Formula, Functional, Remark, Maximum zone-center phonon frequency (no LO-TO splitting) [cm⁻¹], experiment
rock-salt scandium(III) nitride, AM05, without LO-TO splitting, 304, "ScN (Fm-3m): highest zone-centre phonon 340.7 cm⁻¹ (film, spectroscopic ellipsometry)"